Computed values

Al4Rh4Ba [#123] by DFT (r2SCAN) -> modulus of rigidity (G) 61 GPa, elastic modulus (E) 148 GPa
Ga2Be3Si6O18 [#5] by DFT (r2SCAN) -> modulus of rigidity (G) 49 GPa, elastic modulus (E) 117 GPa
Os3Ru2V [#189] by DFT (r2SCAN) -> modulus of rigidity (G) 197 GPa, elastic modulus (E) 498 GPa
PtNiV [#44] by DFT (r2SCAN) -> modulus of rigidity (G) 104 GPa, elastic modulus (E) 276 GPa
Hf9Mo4Ni [P63/mmc] by DFT (r2SCAN) -> modulus of rigidity (G) 54 GPa, elastic modulus (E) 144 GPa
La2OTe2 [#59] by DFT (r2SCAN) -> modulus of rigidity (G) 31 GPa, elastic modulus (E) 78 GPa
hexagonal MnTe by DFT (r2SCAN) -> modulus of rigidity (G) 25 GPa, elastic modulus (E) 65 GPa; vs experiment: MnTe (F-43m): Young's modulus 34 GPa (film, nanoindentation on the)
Sb7Te [#12] by r2SCAN+rVV10 -> modulus of rigidity (G) 20 GPa, elastic modulus (E) 54 GPa
Ti13Lu3C8 [#166] by DFT (r2SCAN) -> modulus of rigidity (G) 73 GPa, elastic modulus (E) 183 GPa
Zr4GeN2 [Cmcm] by DFT (r2SCAN) -> modulus of rigidity (G) 96 GPa, elastic modulus (E) 245 GPa
SrNaSbSe3 [#1] by r2SCAN+rVV10 -> modulus of rigidity (G) 18 GPa, elastic modulus (E) 45 GPa
Mg2Co5SiB2 [P4/mbm] by DFT (r2SCAN) -> modulus of rigidity (G) 133 GPa, elastic modulus (E) 329 GPa